At the WC level, KAgO2 (space group C2/m) (remark: doubtful: it includes the strain energy of another functional's geometry) shows a ΔHf of -0.7 eV/atom.

According to r2SCAN meta-GGA, Zn3Ga2Se6 (space group R3) has an ε(0) of 10.

At the DFT (PBEsol) level, Cs4AuHCl2 (space group P2/m) (remark: doubtful) shows a hole effective mass mh* harmonically averaged over directions of 3.401 m₀.

According to RPA@r2SCAN, LiCu3 (space group Pm-3m) has a ΔHf of 0.0 eV/atom.

At the HSE06 hybrid DFT level, BaCa3Te4 (space group P4/mmm) (remark: without LO-TO splitting) shows a highest phonon wavenumber at q = 0 (without LO–TO splitting) of 196 cm-1.

At the PET-MAD-S 1.6 (machine-learned potential) level, MgCdPb2P4 (space group I-4) shows an incompressibility of 56 GPa.

At the r2SCAN+rVV10 level, Ca3Al4Zn2 (space group P-62m) shows a ΔHf of -0.3 eV/atom.

According to DFT (PBEsol), Pb5S4Se (space group R-3m) has a cell volume per atom of 26 A^3/atom.

At the HISS level, tantalum monoxide (space group R-3m) (remark: without LO-TO splitting) shows a highest phonon wavenumber at q = 0 (without LO–TO splitting) of 410 cm-1.

At the r2SCAN meta-GGA level, Nb4CN3 (space group P-3m1) shows a ΔHf of -1.2 eV/atom.

At the r2SCAN-L level, AlB2-type TiB2 (space group P6/mmm) (+1.2% biaxial strain in the (10-10) plane) shows a density of electronic states g(E) within roughly 0.2 eV on either side of the Fermi level of 0.145 states/eV per atom, a strain energy per atom of 4.407 meV per atom and an avg. in-plane stress (+ = tension) of 7.227 GPa.

At the DFT-LDA level, Cd4SiGeO8 (space group F-43m) (remark: doubtful: it includes the strain energy of another functional's geometry) shows a ΔHf of -1.8 eV/atom.

According to r2SCAN+D3(BJ), MgAl2O4 spinel (space group Fd-3m) (+1.2% uniaxial strain along [111]) has a cell volume per atom of 9 A^3/atom. In experiments on unstrained MgAl2O4 (Fd-3m), the volume is 9.87 Å³/atom (diffraction).

At the r2SCAN+D3(BJ)-ATM level, Rb2Li2ThO4 (space group C2/m) shows a cell volume per atom of 16 A^3/atom.

At the DFT (PBEsol) level, CsHS (space group P21/m) (-1% biaxial strain in the (010) plane) shows a strain energy per atom of 0.354 meV per atom and an avg. in-plane stress (+ = tension) of -0.198 GPa.

According to r2SCAN meta-GGA, yttrium disilicate (space group P2_1/m) has a cell volume per atom of 13 A^3/atom. When it is measured, the volume is 12.79 Å³/atom (diffraction).

At the r2SCAN meta-GGA level, CrNiP (space group P-62m) shows a cell volume per atom of 12 A^3/atom.

At the PET-OMat-S (machine-learned potential) level, Pb4SSe2Te (space group P2/m) (+1.6% biaxial strain in the (001) plane) shows a frequency of the lowest Γ-point optical mode (negative values denote imaginary frequencies) of -55.79 cm-1.

At the HSE12s level, Ag2HgSiS2Se2 (space group Fmm2) shows a cell volume per atom of 24 A^3/atom.

According to HSE06+D3(BJ), In3GaSe3S (space group Cm) has a calculated electronic band gap of 1.4 eV.

According to DFT (PBEsol), ScAg2InO4 (space group P-3m1) has a ΔHf of -1.7 eV/atom.

According to HSE06 hybrid DFT, TiAu4 (space group I4/m) (remark: doubtful: the average over energy may be far from the value at the Fermi level itself, and can even change the other way) has a density of electronic states g(E) within roughly 0.2 eV on either side of the Fermi level of 0.337 states/eV per atom.

At the optB88-vdW level, HfSn2GeO8 (space group Cmmm) shows a calculated electronic band gap of 1.9 eV.

According to DFT (PBEsol), La2HfZrGe2 (space group Immm) (remark: without LO-TO splitting) has a highest phonon wavenumber at q = 0 (without LO–TO splitting) of 200 cm-1.

According to PET-OMat-S (machine-learned potential), NbCu2Zn3 (space group P4/mmm) has a ΔHf of -0.1 eV/atom.

At the HSE06 hybrid DFT level, MnVF6 (space group R-3) (remark: doubtful: it relaxed to a cell whose proportions differ from the given one's by over 8%) shows a maximum local spin moment of 4.457 Bohr magnetons.

At the HSE06 hybrid DFT level, InBiTa2O8 (space group P-1) shows a calculated electronic band gap of 4.5 eV.

At the DFT (PBEsol) level, NiCu2Si (space group I-4m2) shows a C13 of 180.1 GPa, a C33 of 230.5 GPa, a C44 of 87.73 GPa, a Poisson's ratio νH in the Hill approximation of 0.366, a speed of sound (longitudinal, polycrystalline) of 5.794 km/s and a polycrystalline shear wave velocity of 2.660 km/s.

According to HISS, Cu2Al2SeS3 (space group C2) (remark: without LO-TO splitting) has a highest phonon wavenumber at q = 0 (without LO–TO splitting) of 451 cm-1.

At the DFT-LDA level, BiP3S6 (space group P2_1/m) (remark: doubtful: it includes the strain energy of another functional's geometry) shows a ΔHf of -0.2 eV/atom.

According to evGW0@PBEsol, Ag2InAlS2Se2 (space group P1) has a calculated direct band gap of 1.805 eV.

At the HSE06 hybrid DFT level, Cd3Hg2Se5 (space group R3m) ((10-10)-plane biaxial strain: +1%, cell clamped out of plane) shows a calculated electronic band gap of 0.6 eV.